DFT results

1. Ni3TeO6 [R3]: revTPSS m$_{spin}$(Ni) 1.56 μB; vs experimental value: ordered moment 1.93 μB (for Ni, taken as equal on the three Ni sites, at 1.5 K, by neutron diffraction, on a powder)
2. Heusler Ni2MnSn [Fm-3m]: optB88-vdW m$_{spin}$(Ni) 0.22 μB, m$_{spin}$(Mn) 3.52 μB
3. nickelous carbonate [R$\bar{3}$c, rhombohedral]: r²SCAN+D4 m$_{spin}$(Ni) 1.67 μB; vs experimental value: ordered moment 1.9 μB (for Ni, at 4.5 K, by neutron diffraction, on a powder)
4. Heusler Ni$_2$ZrAl: PBE+D3 m$_{spin}$(Ni) 0.00 μB
5. Ba$_3$NiSb$_2$O$_9$ [P6$_3$mc, hexagonal]: HSE06+D3 m$_{spin}$(Ni) 1.69 μB
6. CdCl2-type NiI2 [R-3m]: r²SCAN+rVV10 m$_{spin}$(Ni) 1.40 μB; vs experimental value: ordered moment 1.6 μB (for Ni, 4.2 K, neutron diffraction)
7. L12 trinickel aluminide: BLYP m$_{spin}$(Ni) 0.27 μB; vs experimental value: ordered moment 0.075 μB (cubic Cu3Au type (L1_2), for Ni, magnetisation)
8. CdCl2-type NiCl2 [R-3m]: r²SCAN+U+rVV10 m$_{spin}$(Ni) 1.67 μB; vs experimental value: ordered moment 2.11 μB (for Ni)
9. O'3-sodium nickel dioxide [C2/m, monoclinic]: vdW-DF2 m$_{spin}$(Ni) 0.72 μB; vs experimental value: ordered moment 1 μB (monoclinic Jahn-Teller distorted layered structure, powder, for Ni, neutron diffraction)
10. barium nickel tetrafluoride [Cmc2$_1$, orthorhombic]: PBE+D3 m$_{spin}$(Ni) 1.58 μB; vs experimental value: ordered moment 2 μB (for Ni, approximate; moments along b axis)
11. barium nickel tungstate [Fm$\bar{3}$m, cubic]: LDA m$_{spin}$(Ni) 1.48 μB; vs experimental value: ordered moment 2.3 μB (perovskite, for Ni, neutron diffraction)
12. NiNb2O6 [Pbcn], on the r2SCAN+U structure: PBEsol with its own U and V m$_{spin}$(Ni) 1.72 μB
13. Ni2VGa [Fm-3m]: rVV10 m$_{spin}$(Ni) 0.00 μB, m$_{spin}$(V) 0.00 μB
14. perovskite KNiF3 [Pm-3m]: PBE+U m$_{spin}$(Ni) 1.75 μB; vs experimental value: ordered moment 1.9 μB (perovskite, for Ni, neutron diffraction)
15. nichromite (nickel(II) chromite): MS2 m$_{spin}$(Ni) 1.56 μB, m$_{spin}$(Cr) 2.34 μB; vs experimental value: NiCr2O4 (Fddd): ordered moment 1.83 μB (for Ni, 2 K, neutron powder diffraction), ordered moment 1.49 μB (for Cr, 2 K, neutron powder diffraction)
16. nickel hexathiohypodiphosphate [C2/m, monoclinic]: r²SCAN-L m$_{spin}$(Ni) 1.34 μB; vs experimental value: ordered moment 1.05 μB (monoclinic layered honeycomb, for Ni, quoted from earlier experiment)
17. trinickel phosphide [I$\bar{4}$, tetragonal]: r²SCAN-L m$_{spin}$(Ni) 0.00 μB
18. Heusler Ni2HfAl [Fm-3m]: PBE+D3 m$_{spin}$(Ni) 0.00 μB
19. rutile nickelous fluoride: rev-vdW-DF2 m$_{spin}$(Ni) 1.59 μB; vs experimental value: ordered moment 2 μB (rutile, for Ni)
20. Ni2Mo3O8 [P63mc]: LAK m$_{spin}$(Ni) 1.69 μB; vs experimental value: ordered moment 1.1 μB (hexagonal, polar honeycomb M2Mo3O8 type, single crystal, for Ni, 2 K, single-crystal neutron diffraction)
21. Heusler Ni$_2$MnIn: MS2 m$_{spin}$(Ni) 0.68 μB, m$_{spin}$(Mn) 3.74 μB; vs experimental value: ordered moment 0.2 μB (for Ni, 50 K, neutron powder diffraction), ordered moment 3.7 μB (for Mn, 15 K, XMCD)
22. Ni$_{31}$Si$_{12}$ [P321, trigonal]: vdW-DF3-opt2 m$_{spin}$(Ni) 0.00 μB
23. polydymite (trinickel tetrasulfide): r²SCAN+D3 (remark: D3 may have made this false) m$_{spin}$(Ni) 0.36 μB
24. rhombohedral nickel sulphide: BEEF-vdW m$_{spin}$(Ni) 0.00 μB; vs experimental value: NiS (P63/mmc): ordered moment 1.5 μB (for Ni, just below the first-order magnetic transition)
25. PrNi$_5$ [P6/mmm, hexagonal]: PBE+D3 (remark: 4f moments left out) m$_{spin}$(Ni) 0.37 μB
26. dinickel orthosilicate [Fd$\bar{3}$m, cubic]: r²SCAN+U m$_{spin}$(Ni) 1.70 μB; vs experimental value: Ni2SiO4 (Pnma): ordered moment 2.08 μB (for Ni, 2 K, neutron powder diffraction)
27. infinite-layer LaNiO$_2$: BEEF-vdW m$_{spin}$(Ni) 0.76 μB
28. La-4310 [Cmce, orthorhombic]: optB86b-vdW m$_{spin}$(Ni) 0.46 μB
29. LaNi$_{12}$B$_6$ [Cmc2$_1$, orthorhombic]: LDA m$_{spin}$(Ni) 0.00 μB
30. ilmenite nickel titanium trioxide [R$\bar{3}$, rhombohedral]: optB88-vdW m$_{spin}$(Ni) 1.49 μB; vs experimental value: ordered moment 2.2 μB (trigonal, for Ni, 4.2 K)
31. dwornikite (NiSO$_4$·H$_2$O): B3LYP m$_{spin}$(Ni) 1.73 μB